DFT results

compound  symmetry  case  functional  remark  result  expt.
orthorhombic CuCrO2  Cmcm, orthorhombic  uniaxial strain ∥ [100]: -3%  optPBE-vdW  -  maximum local spin moment 2.715 μB; E_strained − E_unstrained 6.782 meV per atom; stress along the uniaxial loading direction (positive for tension) -6.275 GPa  unstrained CuCrO2 (R-3m): ordered moment = 2.8 μB (single crystal, for Cr, 5 K, neutron diffraction)
tetragonal Cs2MoOF5  I4mm, tetragonal  -  TASK  -  maximum local spin moment 0.976 μB  -
monoclinic MgVI4  P2/m, monoclinic  -  LDA  -  maximum local spin moment 2.537 μB  -
tetragonal Cs2MoF5  P4/mmm, tetragonal  -1.5% equibiaxial strain in (001)  LDA  not the ground state  maximum local spin moment 2.516 μB  -
tetragonal VGeO4  I-4, tetragonal  -  MS-PBEl  -  maximum local spin moment 0.950 μB  -
SrCuF4  I4/mcm  -  LDA  -  maximum local spin moment 0.678 μB  -
trigonal ZrVI6  P-31m, trigonal  pressure: 2 GPa  rVV10  not the ground state  maximum local spin moment 2.325 μB  -
rhombohedral EuOH  R-3m, rhombohedral  -4.5% equibiaxial strain in (0001)  PBEsol+U  -  maximum local spin moment 5.957 μB  -
tetragonal Sr2Mn2OTe2F2  I4/mmm, tetragonal  uniaxial strain ∥ [110]: -1.5%  PBEsol+SOC  -  maximum local spin moment 4.124 μB; maximum absolute local orbital moment 0.002 μB  -
rhombohedral AgCuF6  R-3, rhombohedral  -  HSE06  -  maximum local spin moment 1.250 μB  -
orthorhombic Rb2VCl3F  Immm, orthorhombic  -  r2SCAN  not the ground state  maximum local spin moment 2.410 μB  -
EuAgTeF  P4/nmm  on the lattice of EuAgSeF  PBEsol+SOC  -  maximum local spin moment 6.578 μB; maximum absolute local orbital moment 0.100 μB  -
orthorhombic Li3CoO4  Cmmm, orthorhombic  -  LDA  not the ground state  maximum local spin moment 1.040 μB  -
rhombohedral GdCuO2  R-3m, rhombohedral  -  PBEsol  -  maximum local spin moment 6.843 μB  -
Mn4SSe3  Cm  -  r2SCAN  not the ground state  maximum local spin moment 4.542 μB  -
cubic Sr2ScRuO6  Fm-3m, cubic  same cell size and shape as Ba2ScRuO6  rMS-RPBEl  -  maximum local spin moment 2.001 μB  unstrained Sr2ScRuO6 (P21/c): ordered moment = 1.97 μB (for Ru, 3 K, neutron powder diffraction)
rhombohedral SrRhF6  R-3, rhombohedral  -  OFR2  -  maximum local spin moment 0.693 μB  -
tetragonal Sc2NbVSi2  P-4m2, tetragonal  -  PBEsol+SOC  doubtful  maximum local spin moment 0.129 μB  -
monoclinic FeHCl6  C2/m, monoclinic  pressure: 2 GPa  rVV10  doubtful: two programs disagree under rVV10  maximum local spin moment 2.132 μB  -
rhombohedral Ba2OsBiO6  R-3, rhombohedral  -  B3LYP  not the ground state  maximum local spin moment 1.687 μB  -
monoclinic Mn2CdHgS3Se  Pm, monoclinic  -  HSE06  not the ground state  maximum local spin moment 4.522 μB  -
Ti4NbCo  P4/mmm  +2.25% shear strain between [001] and [100]  PBEsol  doubtful: two programs disagree under PBEsol  maximum local spin moment 0.321 μB  -
MnNb2O6  C2/m  -  RS-DDH  -  maximum local spin moment 4.399 μB  -
rhombohedral MnSiO3  R-3, rhombohedral  (0001) biaxial strain, ε_∥ = +1.6%, ε_⊥ = 0  r²SCAN+rVV10  -  maximum local spin moment 4.505 μB  -
orthorhombic CuGeO3  -  -0.5% equibiaxial strain in (001)  r²SCAN+rVV10  not the ground state  maximum local spin moment 0.687 μB  -
rhombohedral CrNiO3  R-3, rhombohedral  -  HSE06  -  maximum local spin moment 1.709 μB  -
hexagonal MnMoN2  P6_3/mmc, hexagonal  -  HSE06  not the ground state  maximum local spin moment 4.332 μB  -
rhombohedral FrFeF6  R-3m, rhombohedral  same cell size and shape as FrRuF6  PBEsol  doubtful: two programs disagree under PBEsol  maximum local spin moment 2.244 μB  -
beta-Co2As2O7  C2/m, monoclinic  pressure: 10 GPa  HSE06  -  maximum local spin moment 2.696 μB  -
rhombohedral TiV2MoO6  R3, rhombohedral  -  HSE06  doubtful  maximum local spin moment 2.241 μB  -
rhombohedral CaRhF6  R-3, rhombohedral  -  r2SCAN  -  maximum local spin moment 0.646 μB  -
trigonal Cs2PuCl6  P-3m1, trigonal  +1.6% equibiaxial strain in (11-20)  PBE0  -  maximum local spin moment 4.239 μB  -